Q: What does DFT-r2SCAN give for TiNb2MoN4 (titanium niobium molybdenum nitride) (Pmm2, no. 25)?
A: The lattice constant a is 2.927 Å, the lattice constant b is 5.487 Å, the lattice constant c is 5.066 Å, the density is 7.871 g/cm³ and the mean distance to the nearest neighbour is 2.161 Å.

Task: estimate the DFT-r2SCAN result for NiAs-type AlP (P63/mmc).
Answer: lattice constant a 3.594 Å, lattice constant c 5.717 Å, density 3.010 g/cm³ and mean distance to the nearest neighbour 2.520 Å
In experiments on AlP (cubic, F-43m), the density is 2.4 g/cm³ (300 K).

Q: What does DFT-HSE06 give for ordered Al1.5Ga0.5SbBi (Fmm2, no. 42) (uniaxial [010] strain of -1%)?
A: The lattice constant a is 8.844 Å, the lattice constant b is 8.753 Å, the lattice constant c is 12.58 Å, the density is 5.541 g/cm³, the mean distance to the nearest neighbour is 2.689 Å and the shortest distance from Al to its first shell of neighbours is 2.676 Å.

Q: What does DFT-r2SCAN give for Hf2Ge (hafnium germanide) (I4/mcm, no. 140) (uniaxial [110] strain of +1%)?
A: The lattice constant a is 6.631 Å, the lattice constant c is 5.267 Å, the density is 12.32 g/cm³, the mean distance to the nearest neighbour is 2.766 Å, the shortest distance from Hf to its first shell of neighbours is 2.824 Å and the longest distance from Hf to its first shell of neighbours is 3.571 Å.
Measurements on unstrained Hf2Ge (I4/mcm) find a = 6.595 Å (polycrystal, powder X-ray diffraction).